When YOF (R-3m) is measured, the band gap is 7.2 eV (powder). When trigonal YOF is calculated with r2SCANh, the theoretical E_gap is 6.38 eV. We ran r²SCAN on VNi2 in Cmcm, no. 63 and found that its magnetic moment per atom is 0.00 μB/atom. When Rb3AuGe4 in Pmmn is calculated with r2SCAN+rVV10, the incompressibility is 22 GPa. When Mn3Cu3SiAs2 in P-62m, no. 189 is calculated with r²SCAN, the largest atom-resolved magnetic moment is 3.95 μB, the saturation magnetisation μ_0M_s is 0.00 T, the absolute value of the spin polarization at EF is 0.0 % and the magnetic energy difference ΔE = E_other − EFM (lowest-energy other order) is -178 meV per magnetic atom. We ran GGA-PBE on ReRu3Pt2 in P-62m, no. 189 and found that its cell volume per atom is 14.5 Å³ per atom. When BaPd2Zn2 in I4/mmm is calculated with r²SCAN, the magnetic moment per atom is 0.00 μB/atom. When CuHgSeBr in Pmma, no. 51 is calculated with HSE, the theoretical minimum direct band gap is 1.82 eV. When La2TeI2 in P-3m1, no. 164 is calculated with vdW-DF-cx, the theoretical density is 5.79 g/cc and the DOS at EF is 0.58 per eV per atom. When USeS in P4/nmm, no. 129 is calculated with r²SCAN, the formation enthalpy is -1.64 eV atom⁻¹. We ran HSE on Cs3TlV2O6F2 in P-3m1 and found that its theoretical E_gap is 4.60 eV. We ran r²SCAN on MgZrS2 in P3m1, no. 156 and found that its formation enthalpy is -1.73 eV atom⁻¹. When RhNbO4 in Imma is calculated with r²SCAN, the r2SCAN-calculated ε_inf is 8.99. When Pb2PtI6 in P21/c, no. 14 is calculated with r2SCAN+rVV10, the cell volume per atom is 38.9 Å³ per atom. When NaCu3S2 in C2/m, no. 12 is calculated with r2SCAN+rVV10, the cell volume per atom is 15.9 Å³ per atom. When DyZnGa2Ge3 in P1, no. 1 is calculated with r²SCAN, the cell volume per atom is 22.2 Å³ per atom. We ran r2SCAN+rVV10 on Rb4CuO2Br2 in Ibam, no. 72 and found that its theoretical E_gap is 0.97 eV. We ran r2SCAN+U on RbTi2F7 in P4/mmm, no. 123 and found that its magnetic moment per atom is 0.00 μB/atom. We ran r2SCAN+U on CdMnOF2 in Cc, no. 9 and found that its formation enthalpy is -2.25 eV atom⁻¹. When HoNiAl2 in Cmcm, no. 63 is calculated with r²SCAN, the cell volume per atom is 17.4 Å³ per atom. We ran r2SCAN+rVV10 on Bi2Sn2Ge5Te10 in R3m, no. 160 and found that its magnetic moment per atom is 0.00 μB/atom. When CsLiHgS2 in I-4m2, no. 119 is calculated with r²SCAN, the theoretical density is 5.16 g/cc, the E_compound − E_competing phases is 18 meV/atom and the energy of cohesion is 2.76 eV atom⁻¹. We ran HSE on LaY2GaO6 in P21 and found that its theoretical minimum direct band gap is 6.29 eV. We ran an independent-particle absorption spectrum (r2SCAN, shifted to HSE06's gap) on LuGaO3 in P63/mmc, no. 194 (gap: HSE06, wavelength: 589, thickness: 500) and found that its theoretical optical absorption edge minus bandgap is 0.36 eV, its variation of the optical absorption onset with polarisation is 0.04 eV, its abs. coeff. (589 nm) is 0.00 per μm, its maximum theoretical power conversion efficiency (PCE) of a solar absorber layer 500 nm thick is 0.0 %, its refractive index n (λ = 589 nm) is 1.96 and its Δn at 589 nm is 0.025. We ran r²SCAN on Y2CrO6 in Ccce and found that its formation enthalpy is -3.01 eV atom⁻¹.